YScN$_{2}$ (space group Pmmn, orthorhombic) was studied in r²SCAN, where its lattice constant a equals 3.318 angstrom, its unit-cell parameter b equals 4.735 angstrom, its c-axis lattice parameter equals 6.663 angstrom, its crystal density equals 5.136 g cm⁻³, its mean distance to the closest neighbouring atom equals 2.305 angstrom and its d$_{min}$(Sc–first shell) equals 2.267 angstrom. Ba2VO4 (space group I4/mmm) (+2% biaxial strain in the (100) plane) was studied in GGA-PBEsol, where its density of states N(E) averaged over approximately E$_{F}$ ± 0.2 eV equals 0.405 states/eV per atom, its spin polarization near the Fermi level equals 83.55 %, its largest atomic spin magnetic moment equals 0.618 μB, its strain energy equals 6.918 meV/atom and its avg. in-plane stress (+ = tension) equals 3.622 GPa. Within mBJ, Be$_{4}$Te$_{3}$O (space group Amm2, orthorhombic) (remark: doubtful: so small a gap may close between the k-points) is found to have a calculated bandgap energy of 0.06 eV. dehydroxylated pyrophyllite (Al2Si4O11) (space group P-1) (-0.75% uniaxial strain along [010]) was studied in HSE06+D3(BJ), where its calculated minimum vertical band gap equals 6.182 eV, its strain energy equals 0.353 meV/atom and its uniaxial stress (+ tensile, − compressive) equals -1.189 GPa. delafossite copper aluminum oxide (space group R$\bar{3}$m, rhombohedral) ((10$\bar{1}$0) in-plane biaxial strain of +1.5%, no out-of-plane cell relaxation) was studied in HSE, where its calculated bandgap energy equals 3.29 eV. Within BEEF-vdW, D022 TaNi3 (space group I4/mmm) is found to have a formation energy from the elements of -0.34 eV atom⁻¹. Within PET-MAD-S 1.6 (machine-learned potential), CsH$_{2}$N (space group Cm, monoclinic) (+1% biaxial strain parallel to (100)) (remark: doubtful: it relaxed to a cell whose proportions differ from the given one's by over 8%) is found to have a wavenumber of the lowest-lying optical phonon at the Brillouin zone centre (negative if imaginary) of 48.48 1/cm. ordered TaGe$_{0.25}$Sn$_{0.75}$ (space group P$\bar{4}$3m, cubic) was studied in r²SCAN, where its cell volume per atom equals 29.3 Å^3/atom. When TiSe2 (P-3m1) is measured, the volume is 21.60 Å³/atom (diffraction). Within LDA+U, titanium diselenide (space group P4$_{2}$/mnm, tetragonal) is found to have a cell volume per atom of 22.1 Å^3/atom. Within HSE, TaRu$_{5}$ (space group Cmmm, orthorhombic) (keeping the TaNi$_{5}$ lattice) is found to have a wavenumber of the lowest-lying optical phonon at the Brillouin zone centre (negative if imaginary) of 174.9 1/cm. TiSn$_{2}$ (space group I4/mmm, tetragonal) was studied in r²SCAN, where its crystal density equals 7.514 g cm⁻³, its mean distance to the closest neighbouring atom equals 2.980 angstrom, its lattice constant a equals 3.643 angstrom, its c-axis lattice parameter equals 9.501 angstrom and its average distance from the Ti site to its 10 nearest neighbors equals 3.035 angstrom. ordered Mg$_{0.25}$Cd$_{0.5}$Zn$_{0.25}$Se (space group Pm, monoclinic) (at p = 0.5 GPa) was studied in HSE, where its calculated minimum vertical band gap equals 2.111 eV. In experiments on unstrained Mg2SiO4 (Fd-3m), the volume is 9.36 Å³/atom (diffraction). Within PBEsol+D3(BJ), gamma-magnesium orthosilicate (+1.5% [111] uniaxial strain) is found to have a cell volume per atom of 9.4 Å^3/atom. HfPtSi (space group Pnma, orthorhombic) was studied in GGA-PBEsol, where its calculated bandgap energy equals 0.00 eV. CaCuSn (space group P4/nmm, tetragonal) was studied in GGA-PBEsol, where its formation energy from the elements equals -0.46 eV atom⁻¹. Within r²SCAN, silver phosphide (space group Pmmn, orthorhombic) is found to have a wavenumber of the lowest-lying optical phonon at the Brillouin zone centre (negative if imaginary) of -67.15 1/cm. Within HSE06+D3, CaAsS$_{3}$ (space group R$\bar{3}$, rhombohedral) is found to have a cell volume per atom of 25.8 Å^3/atom. silicon carbide (space group P$\bar{6}$m2, hexagonal) (+1% [11$\bar{2}$0] uniaxial strain) was studied in vdW-DF3-opt1, where its strain energy equals 1.884 meV/atom and its uniaxial stress (+ tensile, − compressive) equals 4.544 GPa. Within mBJ, ordered Na$_{2}$Se$_{0.75}$S$_{0.25}$ (space group Pm$\bar{3}$m, cubic) (remark: doubtful) is found to have a directional harmonic mean hole mass ⟨1/m$_{h}$*⟩⁻¹ of 1.536 m_e. Within HSE, MoGaSb (space group I4mm, tetragonal) is found to have a density of states N(E) averaged over approximately E$_{F}$ ± 0.2 eV of 0.065 states/eV per atom. NiAuSn (space group I4/mmm, tetragonal) (+0.75% [100] uniaxial strain) was studied in r²SCAN, where its wavenumber of the lowest-lying optical phonon at the Brillouin zone centre (negative if imaginary) equals 57.59 1/cm. Within vdW-DF2, Rb2AgInCl6 double perovskite (space group Fm-3m) is found to have a calculated bandgap energy of 0.87 eV. MoIr5 (space group Cmmm) (at 8 GPa) was studied in PBEsol+DMFT, where its largest paramagnetic-state d-shell local moment at long times equals 0.129 μB, its largest instantaneous d-shell magnetic moment equals 1.743 μB and its quasiparticle mass enhancement equals 1.024. Within LAK, Si$_{4}$C$_{3}$Ge (space group Pmm2, orthorhombic) (at p = 6 GPa) is found to have a density of states N(E) averaged over approximately E$_{F}$ ± 0.2 eV of 0.091 states/eV per atom.